Computed values

CaAl2Si2-type Cd$_2$BaAs$_2$ (P$\bar{3}$m1, #164) by PBEsol -> lattice parameter along the a axis 4.503 Å, c-axis length 7.606 Å, density 6.364 g cm⁻³, average nearest-neighbor distance 2.838 Å; vs expt.: a = 4.516 Å (powder, Guinier X-ray diffraction)
wurtzite BP (P63mc) by PBEsol -> lattice parameter along the a axis 3.180 Å, c-axis length 5.275 Å, density 3.005 g cm⁻³, average nearest-neighbor distance 1.952 Å, distance from phosphorus to the closest atom in its first coordination shell 1.952 Å, first-shell P bond distance (max.) 1.973 Å; vs expt.: BP (cubic, F-43m): density 2.97 g/cm³ (theoretical density)
delafossite InAgO$_2$ (R$\bar{3}$m, #166), at a pressure of 8 GPa by PBEsol -> lattice parameter along the a axis 3.190 Å, c-axis length 18.71 Å, density 7.696 g cm⁻³, average nearest-neighbor distance 2.060 Å, distance from oxygen to the closest atom in its first coordination shell 2.034 Å, first-shell O bond distance (max.) 2.137 Å; vs expt.: InAgO2 (R-3m) at ambient pressure: a = 3.277, c = 18.878 Å (diffraction)
ZnMg$_3$O$_4$ (I4/mmm, #139), (001) biaxial strain, ε = +2.4% by PBEsol -> lattice parameter along the a axis 4.327 Å, c-axis length 8.318 Å, density 4.313 g cm⁻³, average nearest-neighbor distance 2.074 Å, distance from oxygen to the closest atom in its first coordination shell 2.058 Å, first-shell O bond distance (max.) 2.164 Å
zircon-type LuPO4 (I41/amd), at 12 GPa by PBEsol -> lattice parameter along the a axis 6.623 Å, c-axis length 5.870 Å, density 6.963 g cm⁻³, average nearest-neighbor distance 1.639 Å, distance from oxygen to the closest atom in its first coordination shell 1.532 Å, first-shell O bond distance (max.) 1.532 Å; vs expt.: LuPO4 (I41/amd) at ambient pressure: a = 6.783, c = 5.947 Å (diffraction), density 6.53 g/cm³
LaOCl (P4/nmm, #129), at a pressure of 1.5 GPa by PBEsol -> lattice parameter along the a axis 4.051 Å, c-axis length 6.784 Å, density 5.679 g cm⁻³, average nearest-neighbor distance 2.594 Å, distance from chlorine to the closest atom in its first coordination shell 3.065 Å, first-shell Cl bond distance (max.) 3.363 Å; vs expt.: LaOCl (P4/nmm) at ambient pressure: a = 4.119, c = 6.883 Å (298 K); LaOCl (PbFCl type, P4/nmm) at ambient pressure: density 5.41 g/cm³ (X-ray density from lattice constants, X-ray diffraction)
matlockite-type BaFBr (P4/nmm, #129) by PBEsol -> lattice parameter along the a axis 4.455 Å, c-axis length 7.381 Å, density 5.355 g cm⁻³, average nearest-neighbor distance 2.882 Å; vs expt.: a = 4.508, c = 7.441 Å (PbFCl type, single crystal, X-ray diffraction), density 4.96 g/cm³ (291 K)
SnGeSi$_4$ (I$\bar{4}$m2, #119), (001) biaxial strain, ε = +3% by PBEsol -> lattice parameter along the a axis 4.109 Å, c-axis length 16.58 Å, density 3.603 g cm⁻³, average nearest-neighbor distance 2.445 Å, distance from tin to the closest atom in its first coordination shell 2.572 Å, first-shell Sn bond distance (max.) 2.572 Å
rutile GeO$_2$, (001) biaxial strain, ε = -3.6% by PBEsol -> lattice parameter along the a axis 4.271 Å, c-axis length 2.962 Å, density 6.432 g cm⁻³, average nearest-neighbor distance 1.841 Å, distance from germanium to the closest atom in its first coordination shell 1.841 Å, first-shell Ge bond distance (max.) 1.893 Å; vs expt.: unstrained GeO2 (rutile, P42/mnm): a = 4.39, c = 2.86 Å; unstrained GeO2 (α, tetragonal, P42/mnm): density 6.239 g/cm³ (293 K)
RhO2 (P42/mnm), -1.5% biaxial strain in the (110) plane by PBEsol -> lattice parameter along the a axis 4.452 Å, c-axis length 3.032 Å, density 7.456 g cm⁻³, average nearest-neighbor distance 1.924 Å, distance from rhodium to the closest atom in its first coordination shell 1.905 Å, first-shell Rh bond distance (max.) 1.957 Å; vs expt.: unstrained RhO2 (rutile, P42/mnm): a = 4.489, c = 3.09 Å; unstrained RhO2 (tetragonal, P42/mnm): density 7.2 g/cm³ (298 K)
Al$_2$GaP$_3$ (I$\bar{4}$m2, #119) by PBEsol -> lattice parameter along the a axis 3.864 Å, c-axis length 16.36 Å, density 2.946 g cm⁻³, average nearest-neighbor distance 2.364 Å, distance from aluminum to the closest atom in its first coordination shell 2.365 Å, first-shell Al bond distance (max.) 2.367 Å
LaZn5 (P6/mmm) by PBEsol -> lattice parameter along the a axis 5.366 Å, c-axis length 4.192 Å, density 7.400 g cm⁻³, average nearest-neighbor distance 2.688 Å; vs expt.: a = 5.427, c = 4.225 Å (CaCu5 type)